DFT results

Task: estimate the PBE result for a sheet of Al2BN3.
Answer: wavenumber of the lowest-lying optical phonon at the Brillouin zone centre (negative if imaginary) 190.6 cm⁻¹

Q: What does PBE give for orthorhombic Pb₂ZrTiO₆ [Amm2]?
A: The wavenumber of the lowest-lying optical phonon at the Brillouin zone centre (negative if imaginary) is 45.16 cm⁻¹, the orientationally averaged electronic relative permittivity εr,∞ is 6.141 and the directionally averaged long-wavelength refractive index is 2.478.
Measurements on PbZr0.5Ti0.5O3 (alloy, P4mm) find a refractive index of 2.54 (film, ellipsometry at 633 nm). Measurements on PbZr0.5Ti0.5O3 (perovskite, P4mm) find an electronic permittivity of 5.64 (film, spectroscopic ellipsometry).

Task: estimate the r²SCAN result for wurtzite InSb (+1.6% (0001) biaxial strain).
Answer: wavenumber of the lowest-lying optical phonon at the Brillouin zone centre (negative if imaginary) 31.79 cm⁻¹

Task: estimate the GFN1-xTB (tight binding) result for CaF2-type CoSi₂ (at 3 GPa).
Answer: wavenumber of the lowest-lying optical phonon at the Brillouin zone centre (negative if imaginary) 325.0 cm⁻¹

Task: estimate the PBEsol+D3 result for rhombohedral BiSbS₃ [R3m].
Answer: wavenumber of the lowest-lying optical phonon at the Brillouin zone centre (negative if imaginary) 56.62 cm⁻¹

Task: estimate the PBE result for wurtzite InAs (using the InP cell parameters).
Answer: wavenumber of the lowest-lying optical phonon at the Brillouin zone centre (negative if imaginary) 26.38 cm⁻¹

Task: estimate the rigid-ion Morse (force field) result for Zr4TiO10 [R-3m].
Answer: wavenumber of the lowest-lying optical phonon at the Brillouin zone centre (negative if imaginary) -83.78 cm⁻¹

Task: estimate the PBEsol result for trigonal Cu₂InGaO₄ [P3̄m1] (+1.2% axial strain in the [11̄00] direction).
Answer: wavenumber of the lowest-lying optical phonon at the Brillouin zone centre (negative if imaginary) 41.31 cm⁻¹